[HSE06] Ca₂RuGaN [P4/mmm]: bulk modulus K = 85 GPa
[mTASK] ordered Sc₀.₅In₀.₅N [P4/nmm], +0.75% (001) biaxial strain: computed bandgap energy = 1.43 eV
[PBEsol] Ni2TaAl3 [Cmmm] (remark: without LO-TO splitting): highest optical phonon frequency at Γ = 397 cm⁻¹
[PBEsol+DMFT] La₂PdZnAs₂O₂ [P4̄m2], +1.6% (110) biaxial strain: largest paramagnetic-state d-shell local moment at long times = 0.058 μB, largest instantaneous d-shell magnetic moment = 0.768 μB, quasiparticle mass enhancement = 1.026
[HSE06] Nb2W3Ta4 [P-3m1]: density of electronic states g(E) within roughly 0.2 eV on either side of the Fermi level = 0.766 states/eV per atom
[r²SCAN] diplatinum silicide [I4/mmm], ε_[001] = +1%, uniaxial: lowest zone-centre optic mode frequency (negative when imaginary) = 130.8 cm⁻¹, ρab (phonon-limited, 300 K) = 4.661 uOhm cm, phonon-limited electrical resistivity ρc at 300 K = 3.444 uOhm cm, e-ph coupling constant = 0.256, mean free path of electrons at 300 K = 35.18 nm [experiment: Pt2Si (I4/mmm): resistivity 35.2 μΩ cm (film, 295 K, four-point probe)]
[MACE-MPA-0 (machine-learned potential)] AgBi₃S₆ [P1̄]: bulk modulus K = 39 GPa
[HISS] YZn2SbO6 [R3]: computed smallest direct gap = 5.287 eV
[optB88-vdW] Li₂MgSiSe₃S [P1]: computed smallest direct gap = 2.913 eV
[PET-OMAD-S (machine-learned potential)] L12 Pt₃In, +2.25% uniaxial deformation along [111], cell otherwise fixed: ΔE vs. the undeformed cell = 7.292 meV atom⁻¹, σ (uniaxial, tension positive) = 6.318 GPa
[SOGGA] TiCo₄Ge₃ [I4/mmm]: enthalpy of formation = -0.38 eV/atom
[OFR2] PbTi₂SnO₆ [Amm2]: cell volume per atom = 13.1 Å3/atom
[r²SCAN] BaPdGeSi₂ [I4mm]: density of electronic states g(E) within roughly 0.2 eV on either side of the Fermi level = 0.345 states/eV per atom, directionally averaged bare plasma frequency = 4.900 eV, basal-plane Drude plasma energy ħω_p = 5.461 eV, unscreened plasma frequency along c = 3.517 eV, directionally averaged resistivity–mean free path product = 16.45 10⁻¹⁶ Ω m², in-plane ρ0 × λ (⊥ c) = 13.83 10⁻¹⁶ Ω m²
[PBEsol] GaAl₂N₂P [I4̄m2]: θD from elastic constants = 592.6 K
[rVV10] beta-gallium selenide, ε_[11̄00] = -0.75%, uniaxial: cell volume per atom = 25.6 Å3/atom [experiment: unstrained GaSe (P63/mmc): volume 24.13 Å³/atom (diffraction)]
[HISS] CaLa3Pd2Zn4 [C2]: computed bandgap energy = 0.00 eV
[PBEsol] NiAuTe [P4/nmm]: density of electronic states g(E) within roughly 0.2 eV on either side of the Fermi level = 0.490 states/eV per atom, GH = 22.47 GPa, E_Hill = 63.23 GPa, single-crystal elastic constant C11 = 139.4 GPa, single-crystal elastic constant C12 = 92.78 GPa, single-crystal elastic constant C13 = 93.81 GPa
[MACE-MPA-0 (machine-learned potential)] Nb₄Au [C2/m]: lowest zone-centre optic mode frequency (negative when imaginary) = 66.63 cm⁻¹
[PBEsol] Na₃VS₂Se₂ [Fmm2]: average electron effective mass = 0.86 m_0
[optB88-vdW] RbTaSBr4 [C2]: average electron effective mass = 1.09 m_0
[BLYP] MgAl₂HfO₆ [R3]: cell volume per atom = 10.2 Å3/atom
[r²SCAN] wurtzite MgO [P63mc]: unit cell dimension a = 3.284 angstrom, unit-cell parameter c = 5.024 angstrom, mass density = 2.852 g/cm3, average nearest-neighbour interatomic distance = 1.968 angstrom, mean bond length at the O site for 4-fold coordination = 1.972 angstrom [experiment: MgO (magnesia, Fm-3m): density 3.58 g/cm³]
[PBEsol] tricalcium silicate [P4̄3m], at the lattice parameters of Ca₃GeO₅: lowest zone-centre optic mode frequency (negative when imaginary) = 151.8 cm⁻¹, orientationally averaged electronic relative permittivity εr,∞ = 3.347, direction-averaged n(0) = 1.829, birefringence Δn (ne − no) = 0.000 [experiment: unstrained Ca3SiO5 (alite): refractive index 1.718 (at 589 nm); unstrained Ca3SiO5 (phase not stated): size of the birefringence 0.009]
[r²SCAN] InAl₂PAs₂ [Immm] (remark: without LO-TO splitting): highest optical phonon frequency at Γ = 280 cm⁻¹
[PBEsol] KRbLi₂S₂ [P4mm]: computed bandgap energy = 2.92 eV
[rVV10] Co₂CrSe₄ [P4̄2m], at the lattice parameters of Co₂CrS₄ (remark: without LO-TO splitting): highest optical phonon frequency at Γ = 380 cm⁻¹
[r2SCAN+rVV10+SOC] LaRu₂Si₂N [I4/mmm]: cell volume per atom = 15.9 Å3/atom
[PET-OMat-S (machine-learned potential)] Al4P3As [P-4m2], -1.6% uniaxial strain along [100]: ΔE vs. the undeformed cell = 2.151 meV atom⁻¹, σ (uniaxial, tension positive) = -1.998 GPa
[GAM] V₂Sn [I4/mmm], +2% (100) biaxial strain: lowest zone-centre optic mode frequency (negative when imaginary) = 186.2 cm⁻¹
[HSE06] Al₂Tl₂TeSe₃ [P3m1] (remark: without LO-TO splitting): highest optical phonon frequency at Γ = 357 cm⁻¹
[r²SCAN] KPtO6I [P312], +1.5% biaxial strain in the (11-20) plane: lowest zone-centre optic mode frequency (negative when imaginary) = 96.83 cm⁻¹, orientationally averaged electronic relative permittivity εr,∞ = 3.767, direction-averaged n(0) = 1.941
[SevenNet-0 (machine-learned potential)] stannite Cu₂HgGeTe₄ [I4̄2m]: enthalpy of formation = -0.15 eV/atom